Computed values

Calculations on the (100) face of Ni3Rh4Ge (I4/mmm) (9.5 Å thick film) with PET-OMat-S (machine-learned potential) yield a surface energy of 1.94 J/m2.
Calculations on a (001) film of Rb (rubidium) (approx. thickness 11 Å, Na instead of the outermost Rb) with DFT-PBEsol yield a work function of 2.67 eV.
With DFT-r2SCAN, we obtain for the (100) face of Nb2HfN (P4/nmm) (4.9 Å thick film) a surface energy of 2.42 J/m2.
Calculations on the (110) face of MnMoNbTa (F-43m) (8.8 Å thick film) with DFT-r2SCAN yield a density of states within about 0.2 eV of the Fermi level of 0.865 states/eV per atom.
Calculations on neutral V_Zr (site 3 of 3) in Zr5C3Sn2 (P-1) (30-atom host supercell) with DFT-r2SCAN yield a density of states within about 0.4 eV of the Fermi level of 0.316 states/eV per atom.
Calculations on Rh2Ti2Y (I4/mmm) with DFT-HSE06 yield a density of states within about 0.4 eV of the Fermi level of 0.733 states/eV per atom.
With DFT-r2SCAN, we obtain for Ga substituting for Sc (site 2 of 3) in Y2Sc3AlN6 (C2) (1 in 9) a lattice constant a of 5.586 Å, a lattice constant b of 9.812 Å, a lattice constant c of 5.577 Å, a mean distance from the doped site to its 6 nearest neighbours of 2.352 Å and a change in volume per atom of -0.289 %.
Calculations on a sheet of NbWSnS6 with DFT-HSE06 yield a work function of 5.95 eV.
Calculations on Sb substituting for W in CaWO4 (C2/c) (1 in 4) with DFT-PBEsol (remark: doubtful: it relaxed to a cell whose proportions differ from the given one's by over 8%) yield a net spin moment of the cell of 1 μB and a largest spin moment on one atom of 0.186 μB.
With r2SCAN+SOC, we obtain for the (11-20) face of La2Cu2GeSn (P-6m2) (4.4 Å thick film) (remark: doubtful: it includes the strain energy of another functional's geometry) a surface energy of 1.14 J/m2.
With DFT-PBEsol, we obtain for the (10-10) face of La2Sr (P-3m1) (13.1 Å thick film) a surface energy of 0.71 J/m2.
With DFT-r2SCAN, we obtain for Sc6Fe3Zn3BC2 (C2/m) a density of states within about 0.4 eV of the Fermi level of 0.423 states/eV per atom and an energy of mixing from Sc2FeZnC and Sc2FeZnB in the P4/mmm structure of 8.648 meV/atom.
Calculations on Te_Ag in AgAlS2 (silver aluminum disulfide) (P3m1) (sublattice concentration 1/9) with DFT-PBEsol yield a theoretical widest gap near the Fermi level of 1.158 eV and a theoretical gap between filled and empty levels of 0.000 eV. As measured, undoped AgAlS2 (I-42d) has a band gap of 3.13 eV (single crystal, room-temperature gap).
Calculations on a (100) film of VNa2KO4 (thickness ≈ 14 Å, indices referred to the ordered cell, Se substituted for the outermost O) with DFT-HSE06 yield a theoretical band gap of 2.64 eV.
Calculations on Ir substituting for Si (site 2 of 5) in 15R-SiC (R3m) (1 in 20) with MACE-MPA-0 (machine-learned potential) yield a substitution energy of 3.10 eV.
With r2SCAN+rVV10, we obtain for V2Nb2ZrHf3N8 (P1) (remark: doubtful: it includes the strain energy of another functional's geometry) an energy of mixing from Hf2NbVN4 and Zr2NbVN4 in the Cm structure of -2.032 meV/atom.